Calculated properties

Formula, Space group, System, Method, Volume [Å³/atom], lab value
SnTiBa2O6, P4/mmm, under an applied pressure of 8 GPa, DFT (PBEsol), 13, -
Nb3Ta2C2N3, Amm2, (001)-plane biaxial strain: +1.2%, DFT (r2SCAN), 11, -
TiNbSn2O6, I4mm, -, DFT (PBEsol), 13, -
ordered Hg0.5Zn0.5S, P63mc, uniaxial [11-20] strain of +2.4%, WC, 23, -
Ag6GeCrS8, Pm, -, PET-OMAD-S (machine-learned potential), 21, -
AgNiY2Mg, Cmmm, (100)-plane biaxial strain: +1.5%, DFT (PBEsol), 22, -
LaYHf2O7, Imma, +0.5% biaxial strain in the (100) plane, DFT (PBEsol), 13, -
Bi4AsO4Br, C2/m, -, PET-MAD-S 1.6+D3(BJ) (machine-learned potential), 19, -
silicon carbide (SiC), P3m1, -, PET-OMAD-S (machine-learned potential), 10, SiC (R3m): volume = 10.33 Å³/atom (diffraction)
Ge2CO6, C2, -, DFT (PBE), 12, -
SrCaRu2O6, I-42m, -1% uniaxial strain along [100], DFT (r2SCAN), 12, -
rock-salt germanium monosulfide, -, -, DFT (PBEsol), 19, GeS (Pnma): volume = 20.48 Å³/atom (diffraction)
Ga2InN3, Cm, (001)-plane biaxial strain: -2%, PET-OMAD-S (machine-learned potential), 12, -
WPH, P-6m2, -, rev-vdW-DF2, 11, -
Cd3Zn2S5, R3m, -1% uniaxial strain along [11-20], PET-OMat-S (machine-learned potential), 24, -
NaHSO4, P21/c, -, DFT (r2SCAN), 12, -
Mo2S2SeTe, P3m1, -, PET-MAD-S 1.6+D3(BJ) (machine-learned potential), 20, -
InNiCuF6, P42nm, -, PBE+U, 13, -
B11 CuTi, -, -, PET-OMat-S (machine-learned potential), 14, volume = 14.22 Å³/atom (diffraction)
Al2GaAs3, Imm2, -, SevenNet-l3i5+D3(BJ) (machine-learned potential), 23, -
B19 PtTi, Pmma, -, EAM (force field), 16, PtTi (Pm-3m): volume = 16.26 Å³/atom (diffraction)
aluminum nitride (AlN), P63/mmc, -, r2SCAN+D3(BJ), 8, AlN (P63mc): volume = 10.43 Å³/atom (diffraction)
CuBiSe2, R-3m, -, DFT (r2SCAN), 22, -
titanium monosilicide (TiSi), Cmmm, (010)-plane biaxial strain: +3%, PET-OMat-S (machine-learned potential), 15, -